rock-salt AgF, +0.5% isotropic strain within the (110) plane
functional: LDA
calculated bandgap: 0.00 eV
observed: unstrained AgF (Fm-3m): band gap 2.8 eV (4.8 K)

double perovskite NiO6Sr2W (space group I4/m)
functional: r2SCAN
lattice parameter a: 5.556 Å
c-axis lattice parameter: 7.954 Å
density: 6.949 g/cm³
average nearest-neighbour interatomic distance: 2.074 Å
observed: a = 5.564, c = 7.902 Å (292 K, powder XRD); NiO6Sr2W (tetragonal double perovskite, I4/m): density 6.97 g/cm³ (powder, nanostructure, 292 K, X-ray density, nanocrystalline, 49 nm crystallites, XRD Rietveld refinement)

Cu6SbSn (space group Pmm2), ε_[001] = -1.5%, uniaxial
functional: BLYP
remark: doubtful: it relaxed to a cell whose proportions differ from the given one's by over 8%
V/N: 16.0 Å³ per atom

AsGa3In4P6 (space group Cm)
functional: PBE+D3(BJ)
calculated lowest direct bandgap: 0.722 eV

ε-FeSi (space group P213), ε_[111] = -1.6%, uniaxial
functional: SevenNet-0 (machine-learned potential)
lowest zone-center optical phonon frequency (negative if imaginary): 110.5 1/cm

InGa3Al2P2As4 (space group P1), P1 order with 43% unlike pairs
functional: PET-OMAD-S (machine-learned potential)
V/N: 22.7 Å³ per atom

C3Ge5 (space group Pm), external pressure of 3 GPa
functional: LDA
average DOS within approximately ±0.2 eV of the Fermi level: 0.298 states/eV per atom

MgCuSn (space group F-43m)
functional: PET-OMat-S (machine-learned potential)
Hill-averaged shear modulus G_H: 29.88 GPa
E_VRH: 78.27 GPa
C11: 106.1 GPa
C12: 49.82 GPa
C44: 31.11 GPa
Poisson's ratio (Voigt–Reuss–Hill average): 0.310

Sn2CSi (space group P3m1), -1.2% uniaxial strain along [0001]
functional: PBE
V/N: 21.7 Å³ per atom

MgO3Si (space group Cm)
functional: PBEsol
Debye temperature derived from elastic moduli: 522.2 K
observed: MgO3Si (phase not stated): Debye temperature 710 K

Al2In (space group P-3m1)
functional: SevenNet-l3i5 (machine-learned potential)
remark: doubtful: it relaxed to a cell whose proportions differ from the given one's by over 8%
V/N: 20.1 Å³ per atom

HfMo4N6Zr (space group P312), -1% isotropic strain within the (0001) plane
functional: r2SCAN
perpendicular strain ε_⊥ along the (0001) normal: 0.503 %

O6Si5 (space group P21/c)
functional: rev-vdW-DF2
heat of formation: -1.99 eV per atom

CdHg5Te6 (space group C2)
functional: GLLB-SC
reciprocal of the direction-averaged inverse hole effective mass: 0.859 m_e

LaYSc2O6 (space group P-3m1)
functional: PBE
electron band mass: 0.98 m_e

O3SrZr (space group Amm2)
functional: PBE
E − E(Pm-3m): -2.86 meV per atom